Computed values

formula & symmetry & case & method & V/N [Å^3/atom] & experiment \\
\hline
CoPdNi$_{2}$Si$_{8}$ & Cm & biaxially strained by +0.8% in the (001) plane & PBEsol & 13.6 & - \\
ordered In$_{0.125}$Ga$_{0.875}$Se$_{0.5}$S$_{0.5}$ & Cm & -1% [010] uniaxial strain & PBE+D3 & 24.3 & - \\
antiperovskite Ti$_{3}$AlN & - & - & RPBE & 14.4 & - \\
ZrSi5N8 & I-4 & - & LDA & 10.3 & - \\
rhombohedral Sb & R-3m & -2% biaxial strain in the (0001) plane & SevenNet-0 (machine-learned potential) & 31.5 & unstrained Sb (R-3m): volume 30.20 Å³/atom (diffraction) \\
ordered MgSe$_{0.2}$Te$_{0.8}$ & R3m & - & PBEsol & 31.9 & - \\
ZrSi4C3Ge2 & P3m1 & - & rev-vdW-DF2 & 14.3 & - \\
BaPbPBr & Pmm2 & - & r2SCAN & 44.7 & - \\